Calculated properties

Crystal	Space group	System	observed	Theory	Result
MoWSe4	-	two-dimensional (2D) nanosheet	-	GFN1-xTB (tight binding)	calculated widest gap near the Fermi level 1.640 eV; calculated gap between filled and empty levels 1.640 eV
Cu4Au(10-11) surface	R-3m, #166	9.2 Å thick layer	Cu0.8Au0.2 (alloy): mean surface energy 1.16 J/m² (1123 K)	MACE-MPA-0 (machine-learned potential)	surface energy 1.01 J/m2
Nb2TaP3	P-6m2, #187	neutral P vacancy (next to 3 Nb and 3 Ta), 24-atom supercell, referenced to the pure elements	-	PET-OMat-S (machine-learned potential)	defect formation energy 4.31 eV
AlGa3O6	R3	In substituting for Al, 1 in 4	Al0.5Ga1.5O3 (alloy, monoclinic beta, C2/m): band gap 5.15 eV (film, XPS energy loss onset)	HSE06@PBE	calculated widest gap near the Fermi level 4.623 eV; calculated gap between filled and empty levels 4.623 eV
SiSeS	-	two-dimensional (2D) nanosheet	-	r²SCAN	calculated band gap 3.38 eV
beta-Si3N4	P63/m	neutral Si interstitial, 28-atom cell	undoped Si3N4 (amorphous): band gap 5.0 eV (298 K)	mBJ	calculated widest gap near the Fermi level 1.892 eV; calculated gap between filled and empty levels 1.807 eV
δ-HfN	-	-	-	LDA	density of states within about 0.2 eV of the Fermi level 0.298 states/eV per atom; mean Fermi velocity 11.11 10⁵ m/s
ZnCdSn2O6	R3	-	-	SevenNet-0 (machine-learned potential)	bulk modulus 132 GPa
ZnSiN2(11-20) surface	R3m, #160	9.2 Å thick layer	-	PBEsol	electron affinity 4.27 eV
TiN	-	(110) film, about 9 Å thick	-	PBE	work function 3.08 eV
SnFe3	P63/mmc, #194	-	ordered moment 2.27 μB (D0_19, for Fe, 77 K)	r2SCAN+rVV10	density of states within about 0.4 eV of the Fermi level 0.511 states/eV per atom; spin polarisation near the Fermi level -24.76 %; largest spin moment on one atom 2.624 μB
Zn2HgMgS4(11-20) surface	P3m1, #156	9.8 Å thick layer	-	revPBE	ionization energy 5.85 eV
BiSbBr6	-	two-dimensional (2D) nanosheet	-	HSEsol	ionization energy 7.52 eV
B20 NiSi(001) surface	P213, #198	6.7 Å thick layer	-	PBE	density of states within about 0.2 eV of the Fermi level 0.372 states/eV per atom
SnSi3Ge4	P-43m, #215	-	-	r²SCAN	calculated widest gap near the Fermi level 0.498 eV; calculated gap between filled and empty levels 0.498 eV
BiLiO3	R-3, #148	-	-	PBE+D3(BJ)	mean electron mass 0.37 m_e